Crystal	Space group	experiment	Theory	V/N [Å3/atom]
AlBe2B2	No. 51	-	DFT-r2SCAN	8.2
Zn3Au2Na	No. 191	-	DFT-r2SCAN	18.1
Pt13Pd2U2Th3	No. 12	-	r²SCAN+rVV10	18.2
WCrO3F3	No. 1	-	r²SCAN+U	13.0
Co7Fe5Si8	No. 2	-	DFT-r2SCAN	10.6
Fe4TaHf	No. 216	-	DFT-r2SCAN	13.9
Na3BO3	R-3c	Na3BO3 (P21/c): volume 12.18 Å³/atom (diffraction)	DFT-r2SCAN	12.1
AgBr2	I-4	-	r²SCAN+rVV10	30.0
FeBa4O5	No. 115	-	r²SCAN+U	19.1
perovskite-type Rh3CeB	-	volume 14.56 Å³/atom (diffraction)	DFT-r2SCAN	14.9
CsCu(OH)3	Cmcm	-	r²SCAN+rVV10	13.0
MgTi3N	Pm-3m	-	DFT-PBE	14.7
FeMnGe	No. 129	-	DFT-r2SCAN	13.5
ScTa2C2	R-3m	-	DFT-r2SCAN	13.4
HoTiO3Cl	C2/m	-	r²SCAN+rVV10	14.5
Mg2Si	No. 62	Mg2Si (Fm-3m): volume 21.34 Å³/atom (diffraction)	DFT-PBE	19.8
CoNa2H5	No. 107	-	DFT-r2SCAN	10.6
Cd5I8Br2	No. 82	-	DFT-PBE	65.8
Li3InCl6	Fmmm	-	DFT-PBEsol	20.7
Zn2EuSb2	No. 164	-	DFT-r2SCAN	26.4
Ni3RbTe3	No. 69	-	r²SCAN+rVV10	25.8
Mo2IrB2	Pnnm	volume 11.20 Å³/atom (diffraction)	DFT-r2SCAN	11.2
Zr4GdKS6	No. 164	-	DFT-r2SCAN	20.1
NbSm2Na5O8	No. 12	-	DFT-HSE06	13.7